Simulation summary

PET-MAD-S 1.6 (machine-learned potential) run on GaBSb2 [R3m, #160] finished: lowest optical phonon at the zone centre (negative if imaginary) = 61.87 cm⁻¹
DFT-PBE run on BC8 Si, +3% biaxial strain in the (001) plane finished: density = 2.416 g/cm³, mean distance to the nearest neighbour = 2.353 Å, shortest distance from Si to its first shell of neighbours = 2.353 Å, longest distance from Si to its first shell of neighbours = 2.453 Å, strain normal to the (001) plane = -1.402 % [expt.: Si (Si-III (gamma), cubic, Ia-3): density 2.559 g/cm³ (metastable, after pressure release)]
DFT-PBE run on TaZnNdPbO6 [F-43m, #216], at 10 GPa finished: lattice constant a = 7.911 Å, density = 9.306 g/cm³, mean distance to the nearest neighbour = 2.129 Å, shortest distance from O to its first shell of neighbours = 1.957 Å, longest distance from O to its first shell of neighbours = 1.999 Å, change in volume = -5.660 %
SevenNet-l3i5 (machine-learned potential) run on CdCaGeP2 [P63mc, #186] finished: bulk modulus = 41 GPa
BLYP run on YB6 [Pm-3m, #221] finished: density of states within about 0.2 eV of the Fermi level = 0.128 states/eV per atom, shear modulus (Hill average) = 77.55 GPa, Young's modulus (Hill average) = 201.2 GPa, elastic constant C11 = 436.1 GPa, elastic constant C12 = 29.89 GPa, elastic constant C44 = 35.28 GPa [expt.: Young's modulus 383 GPa]
DFT-HSE06 run on WS2, sheet, +1% biaxial strain in its plane finished: calculated smallest direct gap = 2.118 eV
SCAN run on TiSi [F-43m, #216] (remark: doubtful: it includes the strain energy of another functional's geometry) finished: energy relative to the Pnma structure = 1400 meV/atom
PBE+D3(BJ) run on ZrHfS4 [P-3m1, #164], -0.8% uniaxial strain along [1-100] finished: hole mass (harmonic mean over directions) = 0.632 m_e, energy relative to the unstrained cell = 0.626 meV/atom, uniaxial stress, positive in tension = -1.088 GPa
DFT-PBE run on NbP [P63/mmc, #194] finished: bulk modulus = 172 GPa [expt.: NbP (I41md): bulk modulus 207 GPa (synchrotron XRD in a diamond anvil cell)]
PBE+D3(BJ) run on SiSSe [P3m1, #156] finished: shear modulus (Hill average) = 31.63 GPa, Young's modulus (Hill average) = 76.73 GPa, elastic constant C12 = 41.52 GPa, elastic constant C13 = 8.82 GPa, elastic constant C33 = 37.26 GPa
DFT (LDA) run on PbAl2Mn2Si [P4mm, #99], spins alternating (110) planes finished: calculated band gap = 0.00 eV
DFT-PBEsol run on Be4ReGa [F-43m], +1% uniaxial strain along [111] finished: lattice constant a = 6.173 Å, density = 8.246 g/cm³, mean distance to the nearest neighbour = 2.264 Å, shortest distance from Re to its first shell of neighbours = 2.541 Å, longest distance from Re to its first shell of neighbours = 2.673 Å, mean transverse strain = -0.429 %
MACE-MPA-0+D3(BJ) (machine-learned potential) run on SnGe2O6 [C222, #21] finished: lowest optical phonon at the zone centre (negative if imaginary) = -109.0 cm⁻¹
DFT-PBEsol run on AlB2-type CrB2, at 16 GPa finished: magnetic moment = 0.22 μB/atom
PET-OMat-S (machine-learned potential) run on FeVP [F-43m, #216] (remark: without LO-TO splitting) finished: highest zone-center phonon = 365 cm-1
PBE+D3(BJ) run on wurtzite MgSe [P63mc] finished: formation energy = -1.23 eV/atom [expt.: MgSe (NaCl type (B1), Fm-3m): formation enthalpy -272 kJ/mol (298 K)]
PET-OMat-S (machine-learned potential) run on Pd2PtVSi4 [Pm, #6] (remark: without LO-TO splitting) finished: highest zone-center phonon = 387 cm-1
PBE+D3(BJ) run on In2PBr [Pmn21, #31], -1.5% uniaxial strain along [100] finished: longest distance from Br to its first shell of neighbours = 2.751 Å, mean transverse strain = 0.431 %
DFT-PBEsol run on HfMoSe5 [I4mm] finished: density of states within about 0.2 eV of the Fermi level = 0.625 states/eV per atom
DFT-PBE run on ScAs [Fm-3m, #225], on the lattice of HoAs finished: mean distance to the nearest neighbour = 2.915 Å, mean distance from the Sc site to its 6 nearest neighbours = 2.915 Å
DFT-r2SCAN run on enargite-type Cu3PSe4, +1% biaxial strain in the (100) plane, other dimensions held finished: energy relative to the unstrained cell = 1.891 meV/atom, mean in-plane stress, positive in tension = 1.637 GPa
DFT-r2SCAN run on Ga6P2As3Sb [P3m1, #156], on the lattice of In6P2As3Sb finished: density of states within about 0.4 eV of the Fermi level = 0.336 states/eV per atom
DFT-PBEsol run on Zr2HfSiO8 [Amm2, #38] finished: volume = 10.6 Å³/atom
PET-OMAD-S (machine-learned potential) run on cuprite-type Ag2O finished: volume = 17.4 Å³/atom [expt.: volume 17.50 Å³/atom (diffraction)]
PET-OMAD-S (machine-learned potential) run on NaLiC2 [C2] (remark: without LO-TO splitting) finished: highest zone-center phonon = 1874 cm-1
DFT-PBEsol run on AgNaClBr [P3m1] finished: density = 3.508 g/cm³, mean distance to the nearest neighbour = 2.629 Å, lattice constant a = 4.345 Å, lattice constant c = 7.129 Å, mean distance from the Na site to its 4 nearest neighbours = 2.731 Å
DFT-PBE run on YInGaN3 [C2/m] finished: electron effective mass = 0.12 m_e
DFT-PBEsol run on Ge5C7 [Cm, #8], -0.75% biaxial strain in the (010) plane finished: volume = 12.1 Å³/atom
DFT-PBE run on Ni finished: density of states within about 0.2 eV of the Fermi level = 1.595 states/eV per atom, mean Fermi velocity = 2.953 10⁵ m/s, spin polarisation near the Fermi level = -79.00 %, largest spin moment on one atom = 0.681 μB [expt.: ordered moment 0.6 μB (fcc, for Ni, 0 K, neutron diffraction)]
DFT-PBE run on TiSnO4 [Pnc2], -2.4% uniaxial strain along [010] finished: electron effective mass = 1.09 m_e
DFT-PBEsol run on InGa2AlO6 [R3], +1.12% shear strain between [0001] and [11-20] finished: energy relative to the unstrained cell = 0.315 meV/atom, shear stress = 0.871 GPa
DFT-PBE run on Fe4Cr2SmSb6 [Cmcm, #63] finished: lattice constant a = 8.907 Å, lattice constant b = 19.14 Å, lattice constant c = 5.606 Å